Simulation summary

r²SCAN+U gives CsFe2O4Tl (space group R-3) a maximum atomic magnetic moment μ_max of 3.69 Bohr magnetons, a saturation magnetization of 0.00 T and an energy advantage of parallel spin alignment over the best alternative arrangement of -324 meV per magnetic atom. r²SCAN+U predicts that Co2F6Li (space group P312) has a maximum atomic magnetic moment μ_max of 3.13 Bohr magnetons, a saturation magnetization of 0.12 T and an energy advantage of parallel spin alignment over the best alternative arrangement of -53 meV per magnetic atom. r2SCAN gives Al5Fe2Zn (space group Pnnm) (NM calculation) a calculated density of 4.27 g/cm3, a cohesive energy E_c of 3.71 eV per atom and a DOS at E_F of 0.853 per eV per atom. HSE06 with spin-orbit coupling gives ordered Cd0.5Zn0.5S (space group I-42d) a difference between the direct and fundamental band gaps (HSE06+SOC) of 0.00 eV and a decrease in the HSE06 bandgap on including SOC of 0.02 eV. r2SCAN predicts that U4Re7Si6 (space group Im-3m) has a V/N of 16.4 Å3/atom. When it is measured, the volume is 16.36 Å³/atom (diffraction). HSE06 predicts that AgMgRhBr6 (space group Fdd2) has a calculated band-gap energy of 2.40 eV. HSEsol predicts that FrLu2Se4Tl (space group P-6m2) has a V/N of 29.0 Å3/atom. r²SCAN+rVV10 gives Br4F2K2Os (space group I4/mmm) an E_form of -1.54 eV per atom. r2SCAN predicts that Mg2PbRh2Zn3 (space group P6_3/mmc) has a K_0 of 90 GPa. r2SCAN predicts that FeRbS2 (space group C2) has an E_form of -0.93 eV per atom. r2SCAN predicts that Co3Li2 (space group P4/nmm) has a calculated density of 4.65 g/cm3, a signed distance to the hull of all other phases (positive above) of 85 meV per atom, a cohesive energy E_c of 3.38 eV per atom and a DOS at E_F of 0.66 per eV per atom. r2SCAN predicts that HfLaN3 (space group Pmmn) has a magnetization M of 0.00 μ_B/atom. r²SCAN+rVV10 gives I6La6STe2 (space group P-31m) a calculated density of 5.59 g/cm3, a cohesive energy E_c of 4.64 eV per atom and a DOS at E_F of 0.266 per eV per atom. r²SCAN+rVV10 predicts that Br8Ge2Sn3 (space group R-3m) has an E_form of -0.65 eV per atom. r2SCAN gives Mg5O9V4 (space group Immm) a calculated density of 4.52 g/cm3, a signed distance to the hull of all other phases (positive above) of 23 meV per atom and a cohesive energy E_c of 5.56 eV per atom. r²SCAN+D3 gives Sr2BiI2 (space group R-3m) a calculated density of 5.01 g/cm3, a signed distance to the hull of all other phases (positive above) of 116 meV per atom and a DOS at E_F of 0.35 per eV per atom. r2SCAN predicts that Pb2SeZr6 (space group P-62m) has a V/N of 22.3 Å3/atom. HSE06 gives Na5Te3 (space group I4/m) a calculated band-gap energy of 2.23 eV. r²SCAN+rVV10 predicts that Ir2PbSe3 (space group P2_1) has a V/N of 19.5 Å3/atom. PBE predicts that CuErSi (space group P6_3/mmc) has an E_form of -0.67 eV per atom. a learned potential, on a structure that the potential relaxed and DFT didn't predicts that Ce3O28W9 (space group I4mm) has a V_MLIP (MLIP-relaxed geometry, not DFT-relaxed) of 13.08 Å3/atom, a ΔE_f with both energy and relaxation from an ML potential instead of DFT of -2.487 eV per atom and a ML-potential decomposition energy (negative if stable, structure relaxed by the potential and not by DFT) of 69 meV per atom. r2SCAN gives Be4B (tetraberyllium boride) (space group P4/nmm) a calculated density of 1.98 g/cm3, a cohesive energy E_c of 4.29 eV per atom and a DOS at E_F of 0.087 per eV per atom. When it is measured, the density is 2.1 g/cm³ (pycnometry). r2SCAN predicts that Cr5GaGe2 (space group I4/mcm) has a magnetization M of 0.00 μ_B/atom. r2SCAN predicts that Ba2O6ReTc (space group P4/mmm) has a calculated density of 8.27 g/cm3, a signed distance to the hull of all other phases (positive above) of 16 meV per atom and a cohesive energy E_c of 5.85 eV per atom. HSE06+D3 gives LiO6OsW (space group Pbcn) a magnetization M of 0.00 μ_B/atom. isotropic Eliashberg theory in PBEsol predicts that cubic Laves phase CaNi2 has a superconducting T_c within the isotropic approximation to Eliashberg theory of 0.0 K. r2SCAN predicts that MgO4TlV (space group R3) has a calculated density of 4.52 g/cm3, a signed distance to the hull of all other phases (positive above) of 39 meV per atom and a cohesive energy E_c of 5.19 eV per atom. PBE gives Ge2RhY (space group Immm) a V/N of 19.1 Å3/atom. r2SCAN predicts that Co3In2S2 (space group R-3m) has a maximum atomic magnetic moment μ_max of 0.96 Bohr magnetons, a saturation magnetization of 0.00 T, a magnitude of the spin polarization at the Fermi level of 0.0 % and an energy advantage of parallel spin alignment over the best alternative arrangement of -8 meV per magnetic atom. PBE gives PtF3 (platinum trifluoride) (space group R-3) a magnetization M of 0.00 μ_B/atom. When it is measured, the saturation moment per atom is 0.2 μB (LiSbF6 type, 4.2 K, magnetization vs 1/H). r2SCAN predicts that B2EuF2O3 (space group P6_3cm) has a V/N of 9.9 Å3/atom. PBE gives F4MnNa (space group R-3) a calculated density of 2.89 g/cm3, a signed distance to the hull of all other phases (positive above) of 43 meV per atom and a cohesive energy E_c of 4.17 eV per atom.